DFT results

crystal & space group & system & theory & remark & result & observed \\
\hline
Cs$_2$Rb$_2$Au$_2$PAs & Pm & - & DFT-r2SCAN & - & mean atomic volume 34.3 Å^3/atom & - \\
Mo$_6$Co$_7$ mu phase & - & - & optB88-vdW & - & density of states within about 0.4 eV of the Fermi energy 1.327 states/eV per atom; spin polarization ratio near the Fermi energy -5.62 %; maximum local spin moment 0.982 μB & - \\
CsLiHgF$_6$ & P$\bar{3}$1c & - & DFT-r2SCAN & - & density of states within about 0.4 eV of the Fermi energy 0.602 states/eV per atom & - \\
ZnSe & R3m & (0001) biaxial strain, ε = +1.5% & Stillinger-Weber (force field) & - & strain energy per atom 3.655 meV atom⁻¹; average in-plane normal stress (+ tensile, − compressive) 1.753 GPa & - \\
PbMgSeTe & P2/m & - & DFT-r2SCAN & - & mass density 6.524 g cm⁻³; ⟨d$_{NN}$⟩ 2.962 angstrom; cell parameter a 7.381 angstrom; b-axis length 4.267 angstrom; c 7.492 angstrom; interaxial angle β in the conventional cell 109.1 ° & - \\
Hf4ZrSe8Te2 & P3m1 & - & rev-vdW-DF2 & - & mean atomic volume 25.9 Å^3/atom & - \\
Pb5S3Se2 & Immm & - & PBE0 & - & calculated min. direct gap 1.046 eV & - \\
MgSn$_2$As$_2$ & R$\bar{3}$m & - & DFT-r2SCAN & - & mean atomic volume 24.1 Å^3/atom & - \\
Hf$_2$Zr$_2$Pt$_3$Au & Pmm2 & - & DFT-HSE06 & - & calculated VBM–CBM gap 0.00 eV & - \\
CaAuIn & Pnma & - & PET-OMAD-S (machine-learned potential) & - & mean atomic volume 23.2 Å^3/atom & volume = 23.72 Å³/atom (diffraction) \\
YPd$_2$Ge$_2$ & P4/nmm & - & DFT-r2SCAN & - & density of states within about 0.2 eV of the Fermi energy 0.470 states/eV per atom & - \\
In$_3$Ga$_4$SbAs$_6$ & Cm & (001) biaxial strain, ε = -2% & DFT-r2SCAN & - & mean atomic volume 25.2 Å^3/atom & - \\
PbGe14Si & P3m1 & - & DFT-HSE06 & doubtful: it includes the strain energy of another functional's geometry & E$_{form}$ 0.08 eV/atom & - \\
Sr$_2$WAgO$_6$ & C2/m & uniaxially strained by +1.2% along [001] & PET-MAD-S 1.6 (machine-learned potential) & - & mean atomic volume 13.7 Å^3/atom & - \\
In$_3$Al$_2$B$_3$P$_8$ & P222 & (010) biaxial strain, ε = -1% & DFT (LDA) & - & calculated min. direct gap 0.390 eV & - \\
Ga$_2$Al$_4$N$_3$As$_3$ & Cm & uniaxially strained by +2% along [010] & DFT-PBEsol & - & density of states within about 0.4 eV of the Fermi energy 0.112 states/eV per atom; strain energy per atom 2.603 meV atom⁻¹; uniaxial tensile stress (negative in compression) 2.446 GPa & - \\
Ge$_2$SnSSe$_2$ & C2 & - & DFT-r2SCAN & - & cell parameter a 6.942 angstrom; b-axis length 13.01 angstrom; c 3.893 angstrom; mass density 5.176 g cm⁻³; ⟨d$_{NN}$⟩ 2.617 angstrom & - \\
Ge$_3$SeTe$_2$ & I4/mmm & - & HSEsol & - & calculated VBM–CBM gap 0.36 eV & - \\
TiCo$_3$Al$_2$ & P4/mmm & - & BLYP & - & net spin moment 0.07 μB per atom & - \\
AgCo7 & P-6m2 & - & HISS & - & calculated VBM–CBM gap 0.00 eV & - \\
Ta$_3$PdPt$_2$ & P4/mmm & - & DFT-HSE06 & - & E$_{form}$ -0.62 eV/atom & - \\
Bi$_2$O$_2$Se & I4/mmm & - & DFT-r2SCAN & - & mean atomic volume 18.7 Å^3/atom & volume = 18.49 Å³/atom (diffraction) \\
GeTi$_2$C$_2$Sn & I$\bar{4}$m2 & - & DFT-r2SCAN & - & mass density 5.021 g cm⁻³; ⟨d$_{NN}$⟩ 2.152 angstrom; cell parameter a 3.367 angstrom; c 18.14 angstrom; mean bond length between the Ti site and its 2 nearest neighbours 2.021 angstrom & - \\
γ-TeO2 & P212121 & -2% uniaxial strain along [001] & SG4 & - & calculated VBM–CBM gap 2.86 eV & unstrained TeO2 (P43212): band gap = 3.69 eV (powder, 295 K, diffuse reflectance) \\